Compound & Space group & System & Functional & Remark & Vacuum work function [eV] & lab value \\
\hline
Ta$_4$Rh$_5$(100) slab & #139 & 16.8 Å film & r²SCAN+SOC & - & 4.31 & - \\
CsCuF$_3$(100) slab & #140 & 6.5 Å film & rev-vdW-DF2 & - & 5.51 & - \\
Zr4NbGa3 & I4/mcm & (101) surface, 7.0 Å film & r2SCAN meta-GGA & - & 3.72 & - \\
TaNb4Mn5 & P4/mmm & (101) surface, 8.9 Å film & WC & - & 3.33 & - \\
NbCoAl(010) slab & #62 & 7.7 Å film & DFT (PBEsol) & - & 4.64 & - \\
Ni2ZrGe2 & P4/nmm & (100) surface, 5.7 Å film & DFT (PBEsol) & - & 4.36 & - \\
Ir$_4$Ni(10$\bar{1}$1) slab & #166 & 9.3 Å film & SCAN+rVV10 & - & 5.41 & - \\
V$_4$W$_3$Cr(110) slab & #123 & 6.4 Å film & HSE06 hybrid DFT & - & 4.97 & - \\
BaMg$_5$Au$_2$(010) slab & #71 & 12.4 Å film & DFT (PBEsol) & - & 3.16 & - \\
CoCu2Al & C2/m & (010) surface, 5.4 Å film & r²SCAN+rVV10 & - & 4.23 & - \\
CoAl$_{12}$(001) slab & #204 & 7.4 Å film & DFT-LDA & - & 4.18 & - \\
Pt$_2$SnBi & - & (001) slab, about 15 Å thick ({10-10} on the underlying hexagonal axes), with P for the outermost Bi & N12 & - & 5.09 & - \\
ordered Sc$_2$S$_{0.5}$Te$_{2.5}$(100) slab & #12 & 8.4 Å film & DFT-LDA & - & 5.02 & - \\
CsFe$_2$Se$_3$(110) slab & #63 & 14.8 Å film & HSE06 hybrid DFT & doubtful & 3.90 & - \\
LaAg$_2$Sn$_2$(100) slab & #139 & 4.5 Å film & r2SCAN meta-GGA & - & 4.07 & - \\
MnP-type IrSi & Pnma & (110) surface, 8.4 Å film & SOGGA & - & 4.88 & IrSi (Pnma): work function = 5.08 eV (photoemission in UHV) \\
AuSn$_4$ & - & (001) slab, about 10 Å thick, with Sb for the outermost Sn & optB86b-vdW & - & 4.37 & - \\
Y$_2$Au$_2$Pb & - & (100) slab, about 8 Å thick, with Cu for the outermost Au & r2SCAN meta-GGA & - & 3.46 & - \\
MgRuO$_4$(001) slab & #13 & 10.1 Å film & r2SCAN meta-GGA & - & 5.92 & - \\
Zr2IrPtSi2 & Pmn21 & (100) surface, 3.9 Å film & optB88-vdW & - & 4.47 & - \\
SrMgAl$_4$(10$\bar{1}$0) slab & #191 & 4.0 Å film & DFT (PBEsol) & - & 4.43 & - \\
Y$_3$Co$_2$Sn$_3$(010) slab & #12 & 8.6 Å film & HSE12s & - & 4.30 & - \\
Pd$_4$Au$_4$Bi & - & (100) slab, about 9 Å thick (on the ordered crystal's own axes), with Cd for the outermost Au & DFT-LDA & - & 4.53 & - \\
Au$_2$Ag$_3$ & - & (100) slab, about 10 Å thick, with Zn for the outermost Ag & DFT (PBEsol) & - & 4.79 & - \\
Au5Ag & Cmmm & (010) surface, 12.4 Å film & r2SCAN meta-GGA & doubtful & 4.96 & - \\
La$_4$YGa$_5$(101) slab & #123 & 10.8 Å film & HSE12s & - & 3.21 & - \\
LaAgCuGe2 & I-4m2 & (100) surface, 8.5 Å film & vdW-DF3-opt2 & - & 3.86 & - \\
BaAu2Si & I41/amd & (110) surface, 5.6 Å film & DFT-LDA & - & 4.00 & - \\
Y$_5$RuAg$_4$ & - & (101) slab, about 10 Å thick (on the ordered crystal's own axes) & HSE06 hybrid DFT & - & 3.43 & - \\
RuRh$_4$Pt$_4$(100) slab & #139 & 12.2 Å film & DFT (PBEsol) & - & 4.96 & - \\
Pd2AgCuIn & R3m & (11-20) surface, 4.3 Å film & HSE06 hybrid DFT & doubtful: the k-mesh, or the interpolation on it, may be too coarse & 4.29 & - \\
Sc$_4$CP$_2$(010) slab & #55 & 15.5 Å film & r²SCAN+D3(BJ) & - & 2.78 & - \\